Computed values

Task: estimate the r2SCAN meta-GGA result for CsRbLi2SiO4 in P-1.
Answer: lattice constant a 5.527 Å, lattice constant b 5.737 Å, lattice constant c 8.813 Å, density 4.020 g/cm³ and mean distance to the nearest neighbour 1.991 Å

Q: What does DFT (PBEsol) give for Pd5Ag2As in I4/mmm, No. 139?
A: The formation energy is -0.15 eV per atom.

Q: What does MACE-MPA-0 (machine-learned potential) give for VW3N5 in Cm, No. 8 (remark: doubtful: it relaxed to a cell whose proportions differ from the given one's by over 8%)?
A: The bulk modulus is 235 GPa.

Task: estimate the vdW-DF-cx result for C5H3BrN2O2 in P1, No. 1 (at 4 GPa) (remark: doubtful).
Answer: hole mass (harmonic mean over directions) 2.244 m_e

Q: What does MACE-MPA-0 (machine-learned potential) give for Dy3Ag3Si2Ge in P-62m, No. 189?
A: The formation energy is -0.62 eV per atom.

Task: estimate the r2SCAN meta-GGA result for Rb3KIn4Sb4H4 in R3m, No. 160.
Answer: formation energy -0.39 eV per atom

Q: What does DFT (PBEsol) give for Mg2Hg3SeSTe3 in C2221, No. 20?
A: The formation energy is -0.43 eV per atom.

Q: What does r2SCAN meta-GGA give for U2Pt2Sn in P4/mbm, No. 127 (+4.5% shear strain between [100] and [001])?
A: The magnetic moment is 0.97 μB per atom.

Q: What does PET-OMAD-S (machine-learned potential) give for In7PAs2Sb4 in R3m, No. 160?
A: The elastic constant C44 is 18.42 GPa, the Poisson's ratio (Hill average) is 0.307, the Vickers hardness (empirical estimate) is 3.091 GPa, the longitudinal speed of sound in a polycrystal is 3.634 km/s, the transverse speed of sound in a polycrystal is 1.918 km/s and the elastic Debye temperature is 202.4 K.

Task: estimate the r2SCAN+rVV10 result for ZnSnSSe in P63mc, No. 186 (+1% biaxial strain in the (0001) plane, other dimensions held).
Answer: theoretical smallest direct gap 1.223 eV

Q: What does LDA (VWN) give for Y2SiGe in Amm2, No. 38?
A: The theoretical band gap is 0.00 eV.

Experimentally, AuSn4 (Aea2) has a volume of 24.84 Å³/atom (diffraction).
Q: What does r2SCAN meta-GGA give for eta-AuSn4 in Ccce, No. 68 (started as Aea2)?
A: The volume is 25.5 Å³ per atom.